When As1 N1 O1 Th2 (space group P1) is calculated with r²SCAN+rVV10, the volume is 20 Å³ per atom.
We ran DFT (r2SCAN) on As2 Cd1 Na4 (space group R-3m) (+2.4% biaxial strain in the (0001) plane) and found that its volume is 29 Å³ per atom.
We ran HSE06+D3 on Hf2Zr2Se7Te (space group Pm) (-0.75% uniaxial strain along [100]) and found that its volume is 26 Å³ per atom.
We ran PET-MAD-S 1.6+D3(BJ) (machine-learned potential) on Fr2 H6 Sn1 (space group P-3m1) and found that its volume is 21 Å³ per atom.
We ran DFT (r2SCAN) on Cu2 Hg1 S2 Sn1 Te2 (space group C2) and found that its volume is 26 Å³ per atom.
When Br6 Rb3 Sb1 (space group Fm-3m) is calculated with revTPSS, the volume is 44 Å³ per atom.
We ran DFT (PBEsol) on Co3 Cu1 In2 (space group P3m1) and found that its volume is 14 Å³ per atom.
We ran HSE06+D3 on silane (space group I-43m) (-0.8% biaxial strain in the (111) plane) (remark: doubtful: two programs disagree under rVV10) and found that its volume is 14 Å³ per atom.
We ran DFT (PBEsol) on Cu4 La3 Pd4 (space group Immm) (+0.5% uniaxial strain along [100]) and found that its volume is 19 Å³ per atom.
When Pt1 S1 Se1 (space group R3m) (R3m order with 50% unlike pairs) is calculated with r²SCAN+D3(BJ), the volume is 20 Å³ per atom.
When N (space group C2221) (at 1.5 GPa) is calculated with PBEsol+D3 (remark: doubtful: it relaxed to a cell whose proportions differ from the given one's by over 8%), the volume is 16 Å³ per atom.
We ran rev-vdW-DF2 on Mo1 Nb2 S8 Ta1 (space group P-6m2) (+1.5% uniaxial strain along [1-100]) and found that its volume is 19 Å³ per atom.
We ran DFT (PBEsol) on Be1 Cd1 O4 Sn1 (space group P-42c) and found that its volume is 13 Å³ per atom.
When Fe1 Ir8 (space group I4/mmm) is calculated with DFT (r2SCAN), the volume is 14 Å³ per atom.
When Al8 Co1 Ni2 (space group P-1) is calculated with hybrid DFT (HSE06), the volume is 15 Å³ per atom.
When Li2CdSiTe4 (space group I-42m) (-2.25% uniaxial strain along [001]) is calculated with DFT (PBEsol), the volume is 29 Å³ per atom.
We ran MACE-MPA-0 (machine-learned potential) on N1 Pt1 V3 (space group Pm-3m) and found that its volume is 12 Å³ per atom.
When Ag1 Al5 Ti4 (space group P4/mmm) is calculated with PET-MAD-S 1.6 (machine-learned potential), the volume is 16 Å³ per atom.
When selenium monosulfide (space group P1) (at 6 GPa) is calculated with PET-OMAD-S+D3(BJ) (machine-learned potential) (remark: doubtful: it relaxed to a cell whose proportions differ from the given one's by over 8%), the volume is 18 Å³ per atom.
In experiments on unstrained PbO2 (P42/mnm), the volume is 13.88 Å³/atom (diffraction). We ran MACE-MPA-0 (machine-learned potential) on lead dioxide (space group Pnma) (-0.75% biaxial strain in the (010) plane) and found that its volume is 14 Å³ per atom.
When InGa3N2As2 (space group Cm) (at 3 GPa) is calculated with OFR2, the volume is 17 Å³ per atom.
We ran DFT (r2SCAN) on La2 Ni1 O6 Zn1 (space group R-3) and found that its volume is 12 Å³ per atom.
We ran PET-OMat-S (machine-learned potential) on Hf1 Ru6 Sn1 (space group P4/mmm) and found that its volume is 15 Å³ per atom.
When Ti2TaNbCo4Al4 (space group Cm) is calculated with SevenNet-l3i5 (machine-learned potential), the volume is 14 Å³ per atom.
When Fe2CoNi9 (space group P4/mmm) is calculated with DFT (r2SCAN), the volume is 11 Å³ per atom.
When F2 O6 P2 Si1 (space group P-3) (-1.5% biaxial strain in the (0001) plane) is calculated with rev-vdW-DF2, the volume is 11 Å³ per atom.
We ran DFT (r2SCAN) on Ca1 Ni1 Si2 (space group P63/mmc) and found that its volume is 17 Å³ per atom.
Experimentally, unstrained InNbO4 (P2/c) has a volume of 11.96 Å³/atom (diffraction). We ran DFT (r2SCAN) on wolframite-type indium niobate (-1% biaxial strain in the (001) plane) and found that its volume is 12 Å³ per atom.
We ran MACE-MPA-0 (machine-learned potential) on Cu4P3S4 (space group P-1) (-0.8% biaxial strain in the (001) plane) and found that its volume is 19 Å³ per atom.
In the lab, TiO2 (P42/mnm) shows a volume of 10.41 Å³/atom (diffraction). We ran DFT (PBEsol) on titanium dioxide (space group I41/amd) and found that its volume is 24 Å³ per atom.
When Hf7AlN2 (space group Fm-3m) is calculated with BEEF-vdW, the volume is 18 Å³ per atom.
When C4 S5 Se1 (space group Pc) (at 2 GPa) is calculated with HSE06+D3, the volume is 18 Å³ per atom.